Computed values

KScSn2O6 in P4/mmm, at 8 GPa / PBEsol / lattice constant a: 3.915 Å / lattice constant c: 7.924 Å / density: 5.709 g/cm³ / mean distance to the nearest neighbour: 2.119 Å / shortest distance from O to its first shell of neighbours: 1.978 Å / longest distance from O to its first shell of neighbours: 1.993 Å
3C-SiC in F-43m / PBE / lattice constant a: 4.379 Å / density: 3.171 g/cm³ / mean distance to the nearest neighbour: 1.896 Å / shortest distance from Si to its first shell of neighbours: 1.896 Å / longest distance from Si to its first shell of neighbours: 1.896 Å; vs measured: a = 4.36 Å (3C, 298 K), density = 3.21 g/cm³ (β, cubic, theoretical)
rhombohedral Sr$_2$Hf$_7$O$_{16}$ in R$\bar{3}$, #148, -0.75% biaxial strain in the (0001) plane / PBE / lattice constant a: 6.355 Å / lattice constant c: 26.93 Å / density: 8.890 g/cm³ / mean distance to the nearest neighbour: 2.114 Å / shortest distance from Hf to its first shell of neighbours: 2.037 Å / longest distance from Hf to its first shell of neighbours: 2.305 Å
tetragonal SnS$_2$ in I4/m, #87, +0.75% uniaxial strain along [001] / PBEsol / lattice constant a: 13.05 Å / lattice constant c: 3.744 Å / density: 3.808 g/cm³ / mean distance to the nearest neighbour: 2.536 Å / shortest distance from S to its first shell of neighbours: 2.519 Å / longest distance from S to its first shell of neighbours: 2.609 Å; vs measured: unstrained SnS2 (hexagonal, P-3m1): density = 4.5 g/cm³
monoclinic Hf$_2$Zr$_5$N$_7$ in C2/m, #12, C2/m order with 38% unlike pairs / r2SCAN / lattice constant a: 10.74 Å / lattice constant b: 3.225 Å / lattice constant c: 9.676 Å / density: 9.076 g/cm³ / mean distance to the nearest neighbour: 2.257 Å / β of the conventional cell: 95.78 °
monoclinic HfTi$_2$VO$_8$ in P2, #3 / LDA / lattice constant a: 5.338 Å / lattice constant b: 5.348 Å / lattice constant c: 5.520 Å / density: 5.450 g/cm³ / mean distance to the nearest neighbour: 1.905 Å / β of the conventional cell: 118.8 °
tetragonal Sr$_2$RuNbO$_6$ in I4/m, #87 / PBE / lattice constant a: 5.646 Å / lattice constant c: 8.043 Å / density: 6.026 g/cm³ / mean distance to the nearest neighbour: 2.132 Å / shortest distance from Ru to its first shell of neighbours: 2.028 Å / longest distance from Ru to its first shell of neighbours: 2.029 Å
tetragonal In$_4$AlPSb$_4$ in P4mm, #99 / PBEsol / lattice constant a: 3.949 Å / lattice constant c: 16.57 Å / density: 6.455 g/cm³ / mean distance to the nearest neighbour: 2.869 Å / shortest distance from Al to its first shell of neighbours: 2.896 Å / longest distance from Al to its first shell of neighbours: 3.521 Å
LiC$_{12}$, 2D form / PBEsol / lattice constant a: 4.284 Å / mean distance to the nearest neighbour: 1.499 Å / height between the outermost atoms: 3.737 Å
trigonal SiO$_2$ in P3$_1$21, #152, at 5 GPa / PBE / lattice constant a: 4.815 Å / lattice constant c: 5.363 Å / density: 2.779 g/cm³ / mean distance to the nearest neighbour: 1.630 Å; vs measured: SiO2 (quartz, P3121) at ambient pressure: a = 4.903, c = 5.393 Å; SiO2 (β-quartz (low-temperature, trigonal), P3121) at ambient pressure: density = 2.651 g/cm³ (single crystal, 293 K)
trigonal MoSeS in P$\bar{3}$m1, #164, +1.2% biaxial strain in the (0001) plane / PBE+D3(BJ) / lattice constant a: 3.250 Å / lattice constant c: 12.36 Å / density: 6.080 g/cm³ / mean distance to the nearest neighbour: 2.453 Å / shortest distance from Se to its first shell of neighbours: 2.530 Å / longest distance from Se to its first shell of neighbours: 2.530 Å
trigonal MgCdZnO$_3$ in P3m1, #156 / PBE / lattice constant a: 3.138 Å / lattice constant c: 7.793 Å / density: 6.251 g/cm³ / mean distance to the nearest neighbour: 2.192 Å / shortest distance from Mg to its first shell of neighbours: 2.150 Å / longest distance from Mg to its first shell of neighbours: 2.162 Å
monoclinic Zr$_2$Ti$_2$Hf$_3$Si$_5$ in C2, #5, at 3 GPa / r2SCAN / lattice constant a: 9.473 Å / lattice constant b: 8.457 Å / lattice constant c: 5.160 Å / density: 7.666 g/cm³ / mean distance to the nearest neighbour: 2.704 Å / shortest distance from Si to its first shell of neighbours: 2.642 Å
orthorhombic PtCuAsS$_2$ in Cmc2$_1$, #36, -1.2% uniaxial strain along [010] / r2SCAN / lattice constant a: 3.789 Å / lattice constant b: 15.64 Å / lattice constant c: 5.880 Å / density: 7.581 g/cm³ / mean distance to the nearest neighbour: 2.286 Å / shortest distance from As to its first shell of neighbours: 2.274 Å; vs measured: PtCuAsS2 (Cmc21): a = 3.756, b = 15.876, c = 5.852 Å (diffraction, on the paper's own axes); unstrained PtCuAsS2 (daomanite, Ama2): density = 7.57 g/cm³
hexagonal W$_2$MoN$_3$ in P$\bar{6}$m2, #187, -2% uniaxial strain along [1-100] / PBEsol / lattice constant a: 2.808 Å / lattice constant c: 8.652 Å / density: 14.05 g/cm³ / mean distance to the nearest neighbour: 2.148 Å / shortest distance from Mo to its first shell of neighbours: 2.201 Å / longest distance from Mo to its first shell of neighbours: 2.220 Å
orthorhombic PtNiGe$_2$ in Pmc2$_1$, #26, +1% uniaxial strain along [100] / PBE / lattice constant a: 3.634 Å / lattice constant b: 6.041 Å / lattice constant c: 5.592 Å / density: 10.80 g/cm³ / mean distance to the nearest neighbour: 2.427 Å / shortest distance from Pt to its first shell of neighbours: 2.470 Å